GGA-PBEsol predicts that L1₁-ordered PtCu has an average volume per atom of 13.5 A^3/atom.
MACE-MPA-0+D3(BJ) (machine-learned potential) predicts that trigonal GaAlSeS (P3m1) has an average volume per atom of 23.3 A^3/atom.
GFN1-xTB (tight binding) gives hexagonal ordered Sn0.5Ge0.5 (P63mc) (-1.6% strain applied along the [11-20] axis) an average volume per atom of 28.1 A^3/atom.
MACE-MPA-0 (machine-learned potential) predicts that orthorhombic LaCrGe2 (Cmcm) has an average volume per atom of 21.7 A^3/atom.
GGA-PBEsol gives orthorhombic CoNiCuAl3 (Amm2) an average volume per atom of 11.9 A^3/atom.
PET-OMat-S (machine-learned potential) gives monoclinic CdHg4ZnSe6 (Cm) an average volume per atom of 29.3 A^3/atom.
r²SCAN+D3(BJ) gives rhombohedral ordered KCl0.5Br0.5 (R-3m) (-0.5% biaxial strain parallel to (0001)) an average volume per atom of 32.5 A^3/atom.
Measurements on Sb (R-3m) find a volume of 29.96 Å³/atom (4 K, diffraction). PET-OMAD-S (machine-learned potential) gives hexagonal elemental antimony (Sb) (P63/mmc) an average volume per atom of 28.5 A^3/atom.
rev-vdW-DF2 gives hexagonal WMoS2Te2 (P-6m2) an average volume per atom of 21.8 A^3/atom.
GGA-PBEsol predicts that TiWTaC3 (P3m1) (-0.5% biaxial strain in the (0001) plane) has an average volume per atom of 10.3 A^3/atom.
optB86b-vdW gives perovskite-type Mn4C (-3% biaxial strain parallel to (111)) (remark: doubtful) an average volume per atom of 10.2 A^3/atom.
optB88-vdW predicts that rhombohedral Pb3Si (R3m) has an average volume per atom of 38.1 A^3/atom.